Benchmark for C12H18N8O6 (P-1)

Volume: calculated: r²SCAN+rVV10 8.6 Å³/atom | experiment: 9.40 Å³/atom (294 K, diffraction)